crystal, symmetry, functional, mean atomic volume [Å^3/atom], measured
AgLiSe, "P4/nmm, #129", r2SCAN, 19.6, -
Al3IrLu3Si2, "P-62m, #189", PBE, 18.4, -
Li2C2O4, P21/c, HSE06, 9.5, -
Cr4Sr5O9, "Amm2, #38", r2SCAN+U, 14.5, -
MnZnSe2, "P-4m2, #115", PBEsol, 22.7, -
Be4O(SO4)3, P-43m, PBE, 17.2, -
Mg3Li2K2H10, "I4/mmm, #139", r2SCAN, 11.3, -
Cu3YP2, "P-3m1, #164", r2SCAN, 14.9, -
LiBe(CO3)F, R3, r2SCAN, 11.9, -
beryllium telluride (BeTe), "R3m, #160", r2SCAN, 22.6, -
Ti11Na4O24, "P21/m, #11", r2SCAN+rVV10, 12.6, -
Chevrel phase Mo6MgSe8, -, r2SCAN, 20.6, -
ZrPt, P63/mmc, PBE, 20.9, ZrPt (Pm-3m): volume = 18.13 Å³/atom (diffraction)
Rh2BaSb2, "I4/mmm, #139", r2SCAN+rVV10, 24.5, -
MnSrN2, "I-42d, #122", r2SCAN, 14.1, -
ordered RbGaSe0.5S1.5, "Cm, #8", r2SCAN+rVV10, 28.6, -
Cr3AsN, I4/mcm, r2SCAN, 11.9, volume = 11.59 Å³/atom (diffraction)
sodium thioantimonate (Na3SbS4), "I-42m, #121", r2SCAN+rVV10, 28.1, Na3SbS4 (P-421c): volume = 23.39 Å³/atom (diffraction)
InGeTe2, "R-3m, #166", r2SCAN+rVV10, 27.8, -
potassium triniobate (KNb3O8), "Cmcm, #63", r2SCAN+rVV10, 14.9, volume = 14.91 Å³/atom (diffraction)
Ba4CoO5, P4/nmm, r2SCAN+U, 18.9, -
SrKCsBr4, "Imma, #74", r2SCAN, 46.4, -
VCuS2, "P31m, #157", r2SCAN, 16.3, -
InEr4Sb5, "R-3m, #166", r2SCAN, 28.9, -